Ra8In8O19 (Cm, #8) / HSE06 / calculated band gap 2.13 eV
Tl2Cu2ZrTe4 (C222, #21) / r2SCAN+rVV10 / bulk modulus 33 GPa
WTc2Si (Fm-3m, #225), (221) surface plane / r²SCAN / surface energy 2.97 J/m²
B1 ZnS / r²SCAN / volume 16.2 Å³ per atom [experimental value: ZnS (10-layer polytype, P63mc): volume = 19.76 Å³/atom (diffraction)]
gamma-Sr2GeSe4 / HSE06 / calculated least direct gap 2.75 eV / calculated band gap with spin-orbit coupling 2.64 eV [experimental value: band gap = 2.0 eV (optical)]
Zr3CuGa3 (C2/m, #12) / r²SCAN (remark: the magnetic order is undecided) / net moment 0.07 μB per atom
Mg3MnNi8 (R3m, #160) / r²SCAN / energy of formation -0.16 eV per atom
skutterudite CoSb3 / HSE06 / calculated band gap 0.77 eV [experimental value: band gap = 0.2 eV (skutterudite, approximate value)]
HfTa2Te6 (C2/m) / r2SCAN+rVV10 / shear modulus 21 GPa / Young's modulus 52 GPa
PrLuSe3 (Pnma, #62) / r2SCAN+rVV10 (remark: 4f moments left out) / net moment 0.00 μB per atom
NdGaSb2 (I-42d) / r²SCAN / energy of formation -0.77 eV per atom
Ti4AlBi2 (I4/mcm, #140) / GGA-PBEsol / energy of formation -0.28 eV per atom
Ru2B3 (P63/mmc, #194), (11-28) surface plane / r²SCAN / surface energy 3.06 J/m²
CaHPO4 (P1, #1) / HSE06 / calculated band gap 7.38 eV
wurtzite-stannite Ag2HgSnS4 / r2SCAN+rVV10 / energy of the cheapest swap of two unlike atoms 0.17 eV
ZrIn3 (I4/mmm, #139) / r²SCAN / density 8.08 g/cm³ / energy above competing phases -7 meV/atom / cohesive energy 3.56 eV/atom / states at Fermi level 0.32 per eV per atom
ZnGaGeAs3 (P2221, #17) / r²SCAN / density 5.29 g/cm³ / energy above competing phases 3 meV/atom / cohesive energy 3.09 eV/atom
Sr2Rh2Sb (C2/c, #15) / r2SCAN+rVV10 / net moment 0.00 μB per atom
rock salt TaC / LDA / energy of formation -0.69 eV per atom [experimental value: formation enthalpy = -34.1 kcal/mol, or -0.739 eV/atom (298.15 K)]
Y2Ru2Si (Immm, #71), (001) surface plane / PET-MAD, on a structure that it relaxed and DFT didn't / adsorption energy of CO by a learned potential, which relaxed the structure -1.09 eV
AlB2-type YSi2 / GGA-PBEsol / density 4.32 g/cm³ / energy above competing phases 80 meV/atom / states at Fermi level 0.67 per eV per atom [experimental value: density = 4.265 g/cm³ (hexagonal, X-ray)]
NaFeF3 (Cmcm, #63) / r2SCAN+U / net moment 0.00 μB per atom
CaFeF5 (P21/c), (10-4) surface / r2SCAN+U / surface energy 0.53 J/m²
Cd(VO)2(PO4)2 (P21/c, #14) / r2SCAN+U / bulk modulus 98 GPa